First-principles data

Crystal, Space group, Case, measured, Functional, Remark, Result
ScCu2AlO4, P2/m, -, -, MACE-MPA-0 (machine-learned potential), -, lowest optical phonon at the zone centre (negative if imaginary) 91.31 cm⁻¹
ZrGeSi2O8, P2/m, +2% biaxial strain in the (100) plane, -, GGA-PBE, -, "hole mass (harmonic mean over directions) 1.837 m_e; energy relative to the unstrained cell 9.287 meV/atom; mean in-plane stress, positive in tension 7.694 GPa"
ordered Sn0.1Si0.4Ge0.5, I-4m2, +1.5% biaxial strain in the (001) plane, -, GFN1-xTB (tight binding), -, volume 24.3 Å³ per atom
MoVS4, P-6m2, +1% uniaxial strain along [1-100], -, rev-vdW-DF2, -, lattice constant a 3.186 Å; lattice constant c 12.05 Å; density 4.341 g/cm³; mean distance to the nearest neighbour 2.380 Å; shortest distance from V to its first shell of neighbours 2.352 Å; longest distance from V to its first shell of neighbours 2.360 Å
W2Mo2S7Se, Cm, +0.5% uniaxial strain along [001], -, PBE+D3(BJ), -, volume 17.7 Å³ per atom
HfSnTe3S, Pm, -, -, r2SCAN+rVV10, doubtful, density of states within about 0.2 eV of the Fermi level 0.191 states/eV per atom
SrAl2ZrO6, R32, at 4 GPa, -, rigid-ion Morse (force field), -, volume 10.2 Å³ per atom
CsICl2, R-3m, -, -, GW (G₀W₀@PBE), -, calculated smallest direct gap 4.769 eV
ScSbSe2Te, R3m, -, -, DFT-LDA, -, lowest optical phonon at the zone centre (negative if imaginary) 54.32 cm⁻¹
Na4MnN2S, P4/mmm, -, -, DFT-LDA, -, density of states within about 0.2 eV of the Fermi level 0.227 states/eV per atom
InSe, -, "isolated sheet, +1% biaxial strain in its plane", -, GGA-PBE, -, lowest optical phonon at the zone centre (negative if imaginary) 37.84 cm⁻¹
α-PbO2-type SnO2, -, -, -, PET-MAD-S 1.6 (machine-learned potential), -, energy relative to the rutile structure 14.97 meV/atom
rock salt TaC, -, -, volume 11.04 Å³/atom (diffraction), r2SCAN+rVV10, -, volume 11.1 Å³ per atom
Mo4SSe3Te4, P3m1, -1.6% biaxial strain in the (0001) plane, -, DFT-LDA, -, volume 21.3 Å³ per atom
InAl5N6, P3m1, at 10 GPa, -, HSE06@PBE, -, calculated band gap 2.74 eV
Cu2ScGaO4, P-3m1, -, -, SevenNet-0 (machine-learned potential), -, shear modulus (Hill average) 37.61 GPa; Young's modulus (Hill average) 103.3 GPa; elastic constant C11 178.6 GPa; elastic constant C12 82.15 GPa; elastic constant C13 97.85 GPa; elastic constant C33 393.4 GPa